When rhombohedral Zn4BeS4Se (R3m, #160) is calculated with PET-OMAD-S+D3(BJ) (machine-learned potential), the average volume per atom is 18.3 Å3/atom.
We ran MACE-MPA-0 (machine-learned potential) on tetragonal CuScS2 (P-421m, #113) and found that its average volume per atom is 17.8 Å3/atom. Experimentally, CuScS2 (P3m1) has a volume of 18.40 Å³/atom (diffraction).
When In4Pd4BiSb3 (P-43m) is calculated with r2SCAN, the average volume per atom is 23.1 Å3/atom.
We ran LDA on CdP2 (I4122) and found that its average volume per atom is 20.9 Å3/atom. Measurements on CdP2 (Pna21) find a volume of 23.07 Å³/atom (diffraction).
When CsLi2F3 (Immm) is calculated with PBEsol, the average volume per atom is 13.3 Å3/atom.
When hexagonal trilithium phosphide (P63/mmc, #194) is calculated with PBEsol (remark: doubtful), the average volume per atom is 14.3 Å3/atom. Measurements on it find a volume of 14.63 Å³/atom (167 K, diffraction).
We ran PBEsol on La2NbAsO8 (I-4m2) (+2% biaxial strain in the (100) plane) and found that its average volume per atom is 16.0 Å3/atom.
When tetragonal AgBS2 (I-42d, #122) is calculated with PET-OMat-S+D3(BJ) (machine-learned potential), the average volume per atom is 15.7 Å3/atom.
We ran r2SCAN on rhombohedral ordered W0.5Mo0.5O3 (R3m, #160) (+1% uniaxial strain along [0001]) and found that its average volume per atom is 14.1 Å3/atom.
We ran LDA on rhombohedral silver aluminum ditelluride (R-3m, #166) and found that its average volume per atom is 23.0 Å3/atom. Experiment gives AgAlTe2 (I-42d) a volume of 29.31 Å³/atom (diffraction).
When cubic AlCu2Ni (F-43m, #216) is calculated with r2SCAN, the average volume per atom is 11.7 Å3/atom.
We ran rVV10 on tetragonal CoTi2 (I4/mcm, #140) and found that its average volume per atom is 15.0 Å3/atom. Experiment gives CoTi2 (Fd-3m) a volume of 12.70 Å³/atom (diffraction).
We ran r2SCAN+D4 on beta-GaS (P63/mmc) and found that its average volume per atom is 21.5 Å3/atom. In experiments on GaS (P63/mmc), the volume is 21.57 Å³/atom (diffraction).
When rhombohedral GaCuSrBa (R3m, #160) is calculated with HSE06, the average volume per atom is 37.3 Å3/atom.
We ran r2SCAN on monoclinic GaAl2YN4 (Pm, #6) and found that its average volume per atom is 12.4 Å3/atom.
When trigonal V2ZrSrO8 (P-3m1, #164) is calculated with PET-MAD-S 1.6 (machine-learned potential), the average volume per atom is 15.7 Å3/atom.
We ran r2SCAN on tetragonal SnMgK2Se4 (I-4, #82) and found that its average volume per atom is 31.8 Å3/atom.
We ran PET-MAD-S 1.6 (machine-learned potential) on tetragonal strontium orthogermanate (I4/mmm, #139) and found that its average volume per atom is 13.0 Å3/atom.
We ran HSE06 on orthorhombic VNbO5 (Ama2, #40) and found that its average volume per atom is 20.1 Å3/atom.
We ran r2SCAN+D4 on Ni2In-type calcium difluoride (P63/mmc, #194) and found that its average volume per atom is 11.9 Å3/atom. Experiment gives CaF2 (Fm-3m) a volume of 13.59 Å³/atom (diffraction).
When rhombohedral Y2Ge (R-3m, #166) is calculated with PET-OMat-S (machine-learned potential) (remark: doubtful: it relaxed to a cell whose proportions differ from the given one's by over 8%), the average volume per atom is 29.7 Å3/atom.
When orthorhombic Al2Mo3Nb3 (Pmm2, #25) is calculated with MACE-MPA-0 (machine-learned potential), the average volume per atom is 16.4 Å3/atom.
We ran r2SCAN on marcasite-type ruthenium diarsenide (Pnnm, #58) and found that its average volume per atom is 16.9 Å3/atom. In experiments on RuAs2 (Pnnm), the volume is 16.61 Å³/atom (diffraction).
When rhombohedral NdCsO2 (R-3m, #166) is calculated with vdW-DF2 (remark: doubtful: the run may have ended in a false, metastable or unconverged electronic or spin state), the average volume per atom is 21.4 Å3/atom. When NdCsO2 (P63/mmc) is measured, the volume is 20.03 Å³/atom (diffraction).
We ran SG4 on triclinic elemental gallium (P-1, #2) and found that its average volume per atom is 17.8 Å3/atom. Experiment gives Ga (Cmcm) a volume of 18.68 Å³/atom (257 K, diffraction).
We ran AM05 on trigonal Zn2HgCdSe4 (P3m1, #156) (at 6 GPa) and found that its average volume per atom is 23.4 Å3/atom.
We ran r2SCAN on AgCuAl (Cc) and found that its average volume per atom is 14.4 Å3/atom.
When hexagonal Ga3Pd2Ca (P6/mmm, #191) is calculated with BEEF-vdW, the average volume per atom is 18.7 Å3/atom.
We ran HSE06 on IrCu2Al (F-43m) and found that its average volume per atom is 12.9 Å3/atom.
We ran r2SCAN-L on tetragonal In4TaHf (P4/mmm, #123) (-1% biaxial strain in the (001) plane) and found that its average volume per atom is 22.3 Å3/atom.
We ran SCAN+rVV10 on t-zirconium(IV) oxide (at 15 GPa) and found that its average volume per atom is 10.5 Å3/atom. Measurements on ZrO2 (P42/nmc) at ambient pressure find a volume of 11.16 Å³/atom (diffraction).
We ran PET-MAD-S 1.6 (machine-learned potential) on orthorhombic AlGaB2P4 (Amm2, #38) (-2% biaxial strain in the (001) plane) and found that its average volume per atom is 15.2 Å3/atom.